DFT results

Fr2MgH4 (space group I4/mmm, #139), neutral H self-interstitial (H_i), 35-atom simulation cell by PBEsol+SOC (remark: doubtful: differences from other cells or methods may come from unequal k-meshes, smearings or other settings) → largest on-site spin moment 0.251 μB
BaAgF5 (space group P-1), neutral F vacancy (site 3 of 5), 28-atom cell by r²SCAN (remark: doubtful: a label or description may not fit the structure that was computed) → largest on-site spin moment 0.571 μB
Ta2VO6 (space group P-31m), (11-20) surface, 7.7 Å film by TASK → largest on-site spin moment 2.378 μB
CuTa2O6 (copper(II) tantalate) (space group P-1, #2), (100) facet, 7.3 Å thick layer by HSE (remark: not the ground state) → largest on-site spin moment 0.769 μB
PVS4 (space group C2/m, #12), 2D form, 2-layer stack by HSE12s → largest on-site spin moment 1.852 μB
VTiTaO6 (space group P42nm, #102) by r2SCAN+D3(BJ) → largest on-site spin moment 1.572 μB
CrGaSe3 (space group Cmc21, #36) by HSE (remark: doubtful: the run may have ended in a false, metastable or unconverged electronic or spin state) → largest on-site spin moment 3.165 μB
VMo2TaS8 (space group P-6m2, #187), neutral vacancy on the S sublattice (v_S) (site 4 of 4), 36-atom simulation cell by r2SCAN+D3(BJ) → largest on-site spin moment 1.688 μB
Rb3MoSe4 (space group I-43m, #217) by HSEsol → largest on-site spin moment 0.828 μB
MnPt3O8, 2D form by r2SCAN+rVV10 → largest on-site spin moment 2.768 μB
Gd2Ti2O7 (gadolinium titanate) (space group Fd-3m, #227) by GGA-PBEsol → largest on-site spin moment 6.745 μB; vs experimental value: ordered moment = 6.7 μB (for Gd, give or take 0.1, the largest, on the ordered three quarters of sites, at 0.03 K, by neutron diffraction, on a powder)
orthorhombic magnesium germanium nitride (space group Pna21, #33), W atom occupying a Mg lattice site (W_Mg), on 1 of 8 sublattice sites by HSE (remark: doubtful: two programs disagree under PBEsol) → largest on-site spin moment 0.888 μB